Simulation summary

vdW-DF3-opt1 predicts that F<sub>3</sub>MoNa<sub>3</sub>O<sub>3</sub> [R3, No. 146] has a mean atomic volume of 13.0 Å³/atom. In experiments on it, the volume is 13.31 Å³/atom (diffraction). GAM gives Ti on the Al site in AlBiO<sub>3</sub> [P4mm, No. 99] (on 1 of 8 sublattice sites) (remark: doubtful: the moment doesn't fit the electron count, so bands are partly filled on this k-mesh) a M<sub>tot</sub> per cell of 0.703 μ_B and a max. atomic spin moment m<sub>s</sub> of 0.594 μ_B. WC predicts that AgAu<sub>4</sub>Sn [C2/m, No. 12] has an average DOS within approximately ±0.4 eV of the Fermi level of 0.275 states/eV per atom. DFT (r2SCAN) predicts that Ga on the Al site in Heusler AlCu<sub>2</sub>Ti (on 1 of 8 sublattice sites) has a unit-cell edge length a of 5.979 Å, an average bond length at the dopant site (8 nearest neighbors) of 2.604 Å and a ΔV/V (per-atom volumes) of -0.113 %. r2SCAN+SOC predicts that a sheet of GeSbTe3 has a work function Φ of 4.98 eV. MACE-MPA-0 (machine-learned potential) predicts that HgPb<sub>2</sub>Se<sub>5</sub>Sn<sub>2</sub> [Cm, No. 8] has a formation enthalpy of -0.42 eV atom⁻¹. hybrid DFT (HSE06) predicts that C<sub>3</sub>STi<sub>4</sub> [P6<sub>3</sub>/mmc, No. 194] has an incompressibility of 230 GPa. DFT (PBEsol) gives Au<sub>2</sub>Si<sub>2</sub>Tb(100) surface [I4/mmm, No. 139] (6.4 Å thick layer) an average DOS within approximately ±0.2 eV of the Fermi level of 1.918 states/eV per atom, a spin polarization around the Fermi energy of -74.05 % and a max. atomic spin moment m<sub>s</sub> of 5.830 μ_B.